DFT results

CdInPSe (space group R3m) by PET-OMAD-S (machine-learned potential) => shear modulus (Hill average) 23.50 GPa, Young's modulus (Hill average) 62.02 GPa, elastic constant C11 94.06 GPa, elastic constant C12 39.75 GPa, elastic constant C13 36.10 GPa, elastic constant C33 103.2 GPa
Mg3Zn2O5 (space group I4/mmm, tetragonal), P = 6 GPa by DFT-PBEsol => calculated smallest direct gap 3.361 eV
Fr2RhF5 (space group P4/mmm, tetragonal), (001) biaxial strain, ε = -3% by r2SCAN-L => calculated smallest direct gap 0.414 eV
HfCu (space group P4/nmm, tetragonal), in the unit cell of HfPd by MACE-MPA-0 (machine-learned potential) => lowest optical phonon at the zone centre (negative if imaginary) 86.84 cm⁻¹
Sr2CuGe (space group R3m, rhombohedral) by DFT-r2SCAN => density of states within about 0.2 eV of the Fermi level 0.680 states/eV per atom, mean Fermi velocity 3.218 10⁵ m/s, Drude plasma energy (mean over directions) 2.783 eV, Drude plasma energy (in the basal plane) 3.377 eV, resistivity times mean free path, ρλ (mean over directions) 26.09 10⁻¹⁶ Ω m², resistivity times mean free path, ρλ (in the basal plane) 18.24 10⁻¹⁶ Ω m²
TiMoCN (space group P31m, trigonal), in the unit cell of HfMoCN by DFT-r2SCAN => density of states within about 0.4 eV of the Fermi level 0.469 states/eV per atom
CsRbLi2I4 (space group Imm2), +2% biaxial strain in the (100) plane by DFT-HSE06 => calculated smallest direct gap 4.624 eV
LaCdAsO (space group P4/nmm) by DD-RSH-CAM => calculated band gap 1.95 eV
SnSi3 (space group P3m1, trigonal), uniaxially strained by -1% along [0001] by r2SCANh => calculated smallest direct gap 0.745 eV
SnGe3Si2N8 (space group R-3m, rhombohedral) by DD-r2SCANH => calculated smallest direct gap 3.018 eV
Ga5AsSb4 (space group Cm, monoclinic) by DFT-HSE06 => calculated band gap 0.67 eV; vs observed: GaAs0.2Sb0.8 (alloy, F-43m): band gap 0.68 eV (polycrystal, 300 K, optical)
TaNb3P3N (space group Cm) by DFT-r2SCAN => calculated band gap 0.00 eV
FePd (iron palladium) (space group I4_1/amd, tetragonal) by DFT-PBEsol => bulk modulus 193 GPa
rhombohedral lead(II) zirconate (space group R3c, rhombohedral) by DFT (LDA) => volume 13.8 Å³/atom; vs observed: PbZrO3 (Pbam): volume 14.27 Å³/atom (100 K, diffraction)
Pt6CdAg3 (space group Pm, monoclinic), (010) biaxial strain, ε = +1.5% by PET-OMAD-S (machine-learned potential) => energy relative to the unstrained cell 6.685 meV/atom, mean in-plane stress, positive in tension 4.566 GPa
LiZrPdGa (space group F-43m, cubic) by DFT-PBEsol => bulk modulus 127 GPa